First-principles data

rVV10 predicts that monoclinic SbNiSe3 (No. 12) (external pressure of 4.5 GPa) has a lattice constant a of 6.713 Å, a lattice constant b of 11.31 Å, a lattice constant c of 6.261 Å, a density of 6.328 g/cm³ and a mean distance to the nearest neighbour of 2.497 Å. DFT-PBE predicts that a 2D form of ZrSnSe4 (in-plane uniaxial ε = -2.4%, ⊥ shortest lattice translation) has a lattice constant a of 3.828 Å, a lattice constant b of 6.613 Å, a mean distance to the nearest neighbour of 2.718 Å, a height between the outermost atoms of 3.222 Å, a shortest distance from Sn to its first shell of neighbours of 2.729 Å and a longest distance from Sn to its first shell of neighbours of 2.786 Å. DFT-PBE predicts that monoclinic CoAl (No. 12) (magnetic ordering: ferromagnetic) has a lattice constant a of 8.475 Å, a lattice constant b of 3.862 Å, a lattice constant c of 4.955 Å, a density of 5.870 g/cm³, a mean distance to the nearest neighbour of 2.433 Å and a β of the conventional cell of 115.9 °. Measurements on CoAl (B2, Pm-3m) find a density of 6.14 g/cm³ (from lattice parameters). DFT-PBEsol gives monoclinic ordered Ge1.5Si1.5N4 (No. 6) (under biaxial strain of +1.6% in the (010) plane) a lattice constant a of 7.947 Å, a lattice constant b of 2.977 Å, a lattice constant c of 7.973 Å, a density of 4.206 g/cm³, a mean distance to the nearest neighbour of 1.784 Å and a shortest distance from Ge to its first shell of neighbours of 1.808 Å. PBE+D3(BJ) predicts that rhombohedral Sc2Se2Te (No. 160) (under biaxial strain of -0.5% in the (0001) plane) has a lattice constant a of 3.861 Å, a lattice constant c of 28.45 Å, a density of 5.093 g/cm³, a mean distance to the nearest neighbour of 2.723 Å, a shortest distance from Te to its first shell of neighbours of 2.797 Å and a longest distance from Te to its first shell of neighbours of 2.797 Å. DFT-PBEsol gives monoclinic CsHSO4 (No. 14) (uniaxial strain ε = -1.6% along [100]) a lattice constant a of 8.054 Å, a lattice constant b of 5.847 Å, a lattice constant c of 11.01 Å, a density of 3.388 g/cm³, a mean distance to the nearest neighbour of 1.569 Å and a shortest distance from H to its first shell of neighbours of 1.077 Å. As measured, CsHSO4 (P21/c) has a = 8.214, b = 5.809, c = 10.984 Å (296 K, X-ray diffraction, on the paper's own axes). As measured, unstrained CsHSO4 (P21/c) has a density of 3.352 g/cm³ (289 K). DFT-PBE gives TiAl2 (Cmmm) (+2% uniaxial strain along [010]) a lattice constant a of 3.920 Å, a lattice constant b of 12.40 Å, a lattice constant c of 3.986 Å, a density of 3.492 g/cm³, a mean distance to the nearest neighbour of 2.748 Å and a shortest distance from Ti to its first shell of neighbours of 2.750 Å. In experiments on TiAl2 (Cmmm), a = 3.959, b = 12.094 Å (diffraction, on the paper's own axes). In experiments on unstrained TiAl2 (I41/amd), the density is 3.512 g/cm³ (X-ray density). DFT-PBEsol predicts that hexagonal Pd4GeTi (No. 187) (external pressure of 9 GPa) has a lattice constant a of 4.285 Å, a lattice constant c of 5.334 Å, a density of 10.69 g/cm³, a mean distance to the nearest neighbour of 2.525 Å, a shortest distance from Ti to its first shell of neighbours of 2.474 Å and a longest distance from Ti to its first shell of neighbours of 2.801 Å. DFT-PBEsol predicts that orthorhombic ordered PbGe0.5Si0.5O4 (No. 35) has a lattice constant a of 6.533 Å, a lattice constant b of 6.560 Å, a lattice constant c of 6.244 Å, a density of 7.981 g/cm³, a mean distance to the nearest neighbour of 1.892 Å and a shortest distance from Ge to its first shell of neighbours of 1.902 Å. DFT-PBEsol predicts that monoclinic La2MnSnO6 (No. 12) (uniaxial strain ε = +2% along [100]) has a lattice constant a of 10.18 Å, a lattice constant b of 5.646 Å, a lattice constant c of 5.734 Å, a density of 6.788 g/cm³, a mean distance to the nearest neighbour of 2.131 Å and a shortest distance from Sn to its first shell of neighbours of 2.072 Å. DFT-PBE predicts that a sheet of In3GaSe4 (+4.8% uniaxial strain in its plane, at right angles to a shortest lattice vector) has a lattice constant a of 3.960 Å, a lattice constant b of 7.277 Å, a mean distance to the nearest neighbour of 2.625 Å, a height between the outermost atoms of 5.266 Å, a shortest distance from Se to its first shell of neighbours of 2.547 Å and a longest distance from Se to its first shell of neighbours of 2.760 Å. DFT-r2SCAN gives Pb4SSe3 (P-6m2) a lattice constant a of 5.134 Å, a lattice constant c of 12.31 Å, a density of 6.486 g/cm³ and a mean distance to the nearest neighbour of 2.964 Å.